DFT results

With PBEsol, we obtain for Pb2CdHgSe4 (I-42m) a mean electron mass of 0.25 electron masses.

Calculations on Cu$_{5}$TaTi$_{4}$ (P4/mmm) with PET-OMat-S (machine-learned potential) yield an energy of formation of 0.0 eV per atom.

Calculations on V$_{2}$U (Fd$\bar{3}$m) (+4.5% axial strain in the [001] direction) with PBEsol+SOC yield a volume of 16 Å³ per atom.

Calculations on Sn$_{3}$PbMg$_{4}$Ba$_{2}$ (P$\bar{4}$m2) with PBEsol yield a volume of 29 Å³ per atom.

Calculations on CrRuIrGa (R3m) with HSE06 yield a net moment of 0.0 μB per atom.

With LDA, we obtain for Li7Au2 (P-31m) a density of states within about 0.2 eV of the Fermi level of 0.343 states/eV per atom.

Calculations on La2YAlO6 (R-3) with MS2 yield a mean electron mass of 2.18 electron masses.

With PBEsol, we obtain for Co3CuNi4 (P2/m) a volume of 11 Å³ per atom.

As measured, Mn2Ga2S5 (trigonal, P-3m1) has a = 3.72, c = 15.24 Å (single crystal) and a density of 3.73 g/cm³. With r2SCAN+rVV10, we obtain for Mn2Ga2S5 (P-3m1) (no spin) a lattice constant a of 3.552 Å, a lattice constant c of 14.23 Å, a density of 4.374 g/cm³ and a mean distance to the nearest neighbour of 2.248 Å.

Calculations on Ni$_{3}$NbGe$_{2}$ (P6$_{3}$/mmc) with LDA (remark: doubtful: it includes the strain energy of another functional's geometry) yield an energy of formation of -0.4 eV per atom.

With PBEsol, we obtain for Zr$_{2}$K$_{2}$O$_{5}$ (C2/m) (using the K$_{2}$Ti$_{2}$O$_{5}$ cell parameters) a calculated smallest direct gap of 3.992 eV.

With HSE06, we obtain for In$_{4}$SiS$_{3}$ (Cmmm) a density of states within about 0.4 eV of the Fermi level of 0.255 states/eV per atom.

With PBEsol+D3(BJ), we obtain for C$_{8}$O$_{4}$Se$_{2}$ (Pnnm) a calculated band gap of 1.2 eV.

With MACE-MPA-0 (machine-learned potential), we obtain for Fe$_{2}$TaSc$_{2}$ (Cmmm) an energy of formation of -0.1 eV per atom.

With r2SCAN+SOC, we obtain for Ag$_{2}$Cu$_{7}$ (P$\bar{3}$1m) (sheared by +1.5% between the [0001] and [1$\bar{1}$00] axes) (remark: doubtful) a density of states within about 0.2 eV of the Fermi level of 0.252 states/eV per atom.

In experiments on SnCo2Ti (Fm-3m), the volume is 13.91 Å³/atom (diffraction). Calculations on Heusler SnCo$_{2}$Ti with PBEsol yield a volume of 14 Å³ per atom.